* tetragonal Au$_2$Zr [I4/mmm, no. 139]: PET-OMat (a learned potential that was trained on PBE), at its own relaxed structure and not DFT's volume 19.0 Å³ per atom
* NaMgF3 [Pnma]: r2SCAN+rVV10 bulk modulus 81 GPa; vs experimental value: bulk modulus 75.6 GPa (single crystal, Brillouin scattering)
* monoclinic Sn$_5$Cu$_6$: r²SCAN isotropic shear modulus 43.9 GPa, isotropic Young's modulus 114 GPa, isotropic Poisson's ratio 0.297, elastic constant C11 162 GPa, elastic constant C12 60.7 GPa, elastic constant C13 61.1 GPa; vs experimental value: shear modulus 35.9 GPa (ultrasonic pulse-echo), Young's modulus 112.3 GPa (nanoindentation), Poisson's ratio 0.31 (ultrasonic pulse-echo)
* monoclinic InSb$_2$Se$_4$Br [C2/m, no. 12]: GGA-PBEsol volume 26.9 Å³ per atom; vs experimental value: volume 27.35 Å³/atom (293 K, diffraction)
* smithsonite (ZnCO$_3$), structure relaxed at the r²SCAN level: RPA formation energy -1.61 eV per atom; vs experimental value: formation enthalpy -812.78 kJ/mol, or -1.6848 eV/atom (298.15 K)
* sylvanite (AuAgTe$_4$): GGA-PBE (remark: the same as without the splitting, since it is a metal in PBE) highest phonon at Γ with LO-TO splitting 163 cm⁻¹
* rock salt EuTe: BLYP isotropic shear modulus 21.2 GPa, isotropic Young's modulus 51.1 GPa, isotropic Poisson's ratio 0.205, elastic constant C11 71.1 GPa, elastic constant C12 7.8 GPa, elastic constant C13 7.8 GPa; vs experimental value: C11 93.6 GPa (77.6 K), C12 6.7 GPa (77.6 K)
* tetragonal Ga$_4$Pb$_4$GeS$_{12}$ [P$\bar{4}$2$_1$c, no. 114]: vdW-DF2 formation energy -0.67 eV per atom
* Heusler GaVMn$_2$: optB88-vdW formation energy -0.22 eV per atom
* orthorhombic Fe$_4$Bi$_2$O$_9$ [Pbam, no. 55]: vdW-DF3-opt2 formation energy -1.38 eV per atom
* orthorhombic SrO$_2$H$_2$ [Pnma, no. 62]: revPBE (remark: it relaxed far from the starting structure) calculated band gap 3.83 eV
* α-La$_2$S$_3$: r2SCAN0 formation energy -2.67 eV per atom; vs experimental value: formation enthalpy -1184 kJ/mol
* kamiokite (Mo$_3$Fe$_2$O$_8$): r2SCAN+U formation energy -1.78 eV per atom
* trigonal Bi$_2$SrO$_6$ [P$\bar{3}$1m, no. 162]: MS2 formation energy -1.42 eV per atom
* sulvanite NbCu$_3$S$_4$ [P$\bar{4}$3m, no. 215], structure relaxed at the r²SCAN level: r2SCAN's gap plus its shift to 300 K, by r2SCAN's harmonic phonons, and in part a learned potential's expansion of a structure that it relaxed and DFT didn't calculated band gap 1.73 eV
* rhombohedral Al$_2$Li$_3$ [R$\bar{3}$m, no. 166]: vdW-DF-cx formation energy -0.17 eV per atom
* CsCl-type RhHf: BEEF-vdW formation energy -0.84 eV per atom; vs experimental value: formation enthalpy -191.6 kJ/mol (experimental value quoted from Topor and Kleppa)
* tetragonal Sn$_2$Pd [I4$_1$/acd, no. 142]: HSE06, corrected for spin-orbit coupling formation energy -0.43 eV per atom; vs experimental value: formation enthalpy -150 kJ/mol (at 300 K, by direct drop calorimetry)
* orthorhombic SiSe$_2$ [Ibam, no. 72]: BLYP (remark: it relaxed far from the starting structure) formation energy -0.47 eV per atom; vs experimental value: formation enthalpy -180 kJ/mol (298 K, thermochemical tables)
* hexagonal AlTa$_4$C$_3$ [P6$_3$/mmc, no. 194]: r2SCANh bulk modulus 255 GPa; vs experimental value: bulk modulus 260 GPa
* iridarsenite (IrAs2) [P21/c], on the r2SCAN structure: DD-RSH-CAM with spin-orbit coupling calculated least direct gap 1.33 eV
* orthorhombic KYTe$_2$O$_6$ [Pnma, no. 62]: HSE06+D3 lattice constant a 13.347 Å, lattice constant b 5.991 Å, lattice constant c 8.305 Å; vs experimental value: a = 13.563, b = 5.991, c = 8.56 Å (298 K, diffraction, on the paper's own axes)
* MgO: DFT-LDA electronic permittivity 3.18; vs experimental value: electronic permittivity 3 (from n squared)
* orthorhombic NaInTe$_2$O$_6$ [Pbca, no. 61], structure relaxed at the r²SCAN level: CAM-B3LYP calculated band gap 7.37 eV